First-principles data

Experiment gives BaCu2S2 (Pnma) a volume of 19.67 Å³/atom (diffraction). With GGA-PBEsol, we obtain for beta-BaCu₂S₂ a V/N of 18.5 Å^3/atom. With SCAN, we obtain for lithium barium fluoride in Pm-3m, #221 (pressure: 8 GPa) a V/N of 11.6 Å^3/atom. With GGA-PBEsol, we obtain for Ga2NP in Pmc21 a V/N of 15.3 Å^3/atom. When CsAu (Pm-3m) is measured, the volume is 38.60 Å³/atom (293 K, diffraction). Calculations on cesium auride in Pm-3m, #221 with GGA-PBEsol yield a V/N of 35.8 Å^3/atom. Experiment gives LiCl (Fm-3m) a volume of 17.00 Å³/atom (diffraction). With GGA-PBE, we obtain for rocksalt lithium chloride in Fm-3m, #225 a V/N of 17.1 Å^3/atom. When SnS (Pnma) is measured, the volume is 24.31 Å³/atom (diffraction). Calculations on tin monosulfide in P4₂/mmc, #131 with r²SCAN yield a V/N of 26.3 Å^3/atom. Calculations on Mg2Ni3P in R-3m with GGA-PBEsol yield a V/N of 12.5 Å^3/atom. As measured, YB2 (P6/mmm) has a volume of 11.98 Å³/atom (diffraction). With GGA-PBE, we obtain for AlB2-type YB2 in P6/mmm a V/N of 12.1 Å^3/atom. Measurements on PtPb (P63/mmc) find a volume of 21.49 Å³/atom (diffraction). With GGA-PBEsol, we obtain for hexagonal PtPb a V/N of 21.9 Å^3/atom. In experiments on unstrained ZnS (P63mc), the volume is 19.81 Å³/atom (diffraction). With GGA-PBEsol, we obtain for wurtzite zinc sulfide in P6₃mc, #186 (+3% (0001) biaxial strain) a V/N of 20.0 Å^3/atom. Calculations on D022 niobium trialuminide (pressure: 10 GPa) with PET-MAD-S 1.6 (machine-learned potential) yield a V/N of 14.7 Å^3/atom. Calculations on HfRuNiSi₂ in I-4m2, #119 with PET-OMat-S (machine-learned potential) yield a V/N of 14.5 Å^3/atom. Calculations on HfNbC in R3m, #160 with PET-MAD-S 1.6 (machine-learned potential) yield a V/N of 15.1 Å^3/atom. As measured, LiMgPdSn (F-43m) has a volume of 16.54 Å³/atom (diffraction). With LDA, we obtain for LiMgPdSn in F-43m a V/N of 16.0 Å^3/atom. Calculations on ordered Ge₀.₂₅Si₀.₇₅ in P3m1, #156 (-1.6% (0001) biaxial strain) with PET-OMat-S (machine-learned potential) yield a V/N of 20.6 Å^3/atom. Calculations on TaMo in Pm-3m with EAM (force field) yield a V/N of 16.7 Å^3/atom. When unstrained CdCl2 (R-3m) is measured, the volume is 24.94 Å³/atom (diffraction). Calculations on CdCl2 in R-3m (+2.4% uniaxial strain along [11-20]) with PET-MAD-S 1.6+D3(BJ) (machine-learned potential) yield a V/N of 24.9 Å^3/atom. As measured, unstrained AlSb (F-43m) has a volume of 28.86 Å³/atom (diffraction). Calculations on AlSb in F-43m (+3% biaxial strain in the (110) plane) with GGA-PBE yield a V/N of 31.6 Å^3/atom. As measured, LaNi2P2 (I4/mmm) has a volume of 15.47 Å³/atom (diffraction). With r²SCAN, we obtain for LaNi₂P₂ in I4/mmm, #139 a V/N of 15.4 Å^3/atom. Measurements on ZnSe (F-43m) find a volume of 22.76 Å³/atom (diffraction). Calculations on zinc selenide with r²SCAN yield a V/N of 22.8 Å^3/atom. Calculations on CaGaC in P4/nmm, #129 with r2SCAN+D3(BJ) yield a V/N of 17.2 Å^3/atom. As measured, LiCu2Si (Fm-3m) has a volume of 12.04 Å³/atom (diffraction). Calculations on LiCu₂Si in Fm-3m, #225 with r²SCAN yield a V/N of 11.7 Å^3/atom. In the lab, unstrained Ti (P63/mmc) shows a volume of 17.66 Å³/atom (diffraction). With GGA-PBEsol, we obtain for hexagonal close-packed titanium (-1.6% (0001) biaxial strain) a V/N of 16.4 Å^3/atom. Experimentally, unstrained MgLa (Pm-3m) has a volume of 31.05 Å³/atom (diffraction). With r²SCAN, we obtain for CsCl-type MgLa (uniaxial strain ∥ [001]: +1%) a V/N of 31.6 Å^3/atom. In experiments on C (Fd-3m), the volume is 5.67 Å³/atom (323 K, diffraction). With PBE+D3(BJ), we obtain for diamond (carbon) a V/N of 5.7 Å^3/atom. With PET-OMat-S (machine-learned potential), we obtain for B₂AsSb in P-4m2, #115 (pressure: 12 GPa) a V/N of 14.7 Å^3/atom. Measurements on CuScO2 (P63/mmc) find a volume of 12.74 Å³/atom (290 K, diffraction). With AM05, we obtain for hexagonal delafossite copper scandium oxide a V/N of 12.6 Å^3/atom. Calculations on B2NAs in P-4m2 (+1% biaxial strain in the (100) plane) with PBE+D3(BJ) yield a V/N of 9.6 Å^3/atom. Experiment gives unstrained IrO2 (P42/mnm) a volume of 10.68 Å³/atom (diffraction). Calculations on rutile iridium oxide (-1.5% (100) biaxial strain) with optB88-vdW yield a V/N of 10.8 Å^3/atom. With RPBE, we obtain for ordered CdS₀.₅Se₀.₅ in P3m1, #156 a V/N of 29.0 Å^3/atom. Calculations on LaRh₂Si₂ in I4/mmm, #139 with GGA-PBEsol yield a V/N of 17.1 Å^3/atom. In the lab, unstrained Sn (Fd-3m) shows a volume of 34.19 Å³/atom (diffraction). Calculations on gray tin (tin) (-0.8% (110) biaxial strain) with GGA-PBEsol yield a V/N of 34.7 Å^3/atom.